Formula; Space group; System; Method; Result; experiment
tetragonal NiAg₂Zn₃; P4/mmm; -; r²SCAN; "DOS within ~0.2 eV of E_F 0.365 states/eV per atom; Drude plasma energy ħω_p along the c axis 7.637 eV; ⟨ρλ⟩ (orientational average) 8.145 10⁻¹⁶ Ω m²; in-plane ρ_0 × λ (⊥ c) 7.564 10⁻¹⁶ Ω m²; out-of-plane (c-axis) ρλ product 9.622 10⁻¹⁶ Ω m²"; -
Rh2O3(II)-type In₂O₃; -; -1.5% biaxial strain in the (010) plane; HSE06; calculated bandgap 2.60 eV; unstrained In2O3 (Ia-3): optical gap 3.7 eV (roughly, the onset of strong absorption, above a weak onset, at an unstated temperature)
MgAl2O4 spinel; Fd-3m; -; r²SCAN; "lowest optical phonon frequency at Γ (imaginary shown as negative) 270.2 cm^-1; directionally averaged lattice thermal conductivity κ_L at 300 K 37.88 W/m·K; mean κ_lat of the monoisotopic crystal at T = 300 K 38.37 W/m·K"; thermal conductivity 0.15 W/(cm K) (spinel, single crystal, 298 K)
rhombohedral Ba₂CuZn; R3m; -; rev-vdW-DF2; "DOS within ~0.2 eV of E_F 0.836 states/eV per atom; average band velocity magnitude at E_F 3.960 10⁵ m/s"; -